Within r²SCAN, BaSi7N10 (P1) is found to have a theoretical band gap of 3.21 eV.
Sc4Sn2N3 (P-3m1) was studied in r²SCAN, where its theoretical band gap equals 0.00 eV.
Si2O3Cl2 (I-42d) was studied in HSE, where its theoretical band gap equals 7.49 eV.
Within r²SCAN, FeIr3 (Pm-3m) is found to have a theoretical band gap of 0.00 eV.
Within HSE06 with spin-orbit coupling, KPb2BiSe2S2 (C2/m) is found to have a theoretical band gap of 0.79 eV.
ordered Ga0.2Al0.8As0.5P0.5 (C2) was studied in HSE, where its theoretical band gap equals 1.92 eV.
Within HSE, Ba4AsSe3 (I4/mmm) is found to have a theoretical band gap of 0.00 eV.
Within r²SCAN, Pd4HgZn2Bi (I4/mmm) is found to have a theoretical band gap of 0.00 eV.
Ca2AlNbO6 (R-3) was studied in HSE, where its theoretical band gap equals 5.03 eV.
Within HSE, LiSrSb (Pnma) is found to have a theoretical band gap of 1.20 eV.
MgTe2O5 (P42/nbc) was studied in r²SCAN, where its theoretical band gap equals 3.80 eV.
Zn7Be24GeTe32 (P-42m) was studied in r²SCANh, where its theoretical band gap equals 1.77 eV.
Within r²SCAN+rVV10, IrSb2 (Pa-3) is found to have a theoretical band gap of 0.00 eV. As measured, IrSb2 (P21/c) has a band gap of 0.98 eV (polycrystal, from high-temperature transport measurements).
Within r²SCAN, ZnHfZrN3 (Cm) is found to have a theoretical band gap of 0.00 eV.
Within HSE, ordered Sn0.25Ge0.5Si0.25 (I-42d) is found to have a theoretical band gap of 0.96 eV.
SrSi4O9 (Pbcm) was studied in r²SCAN, where its theoretical band gap equals 5.39 eV.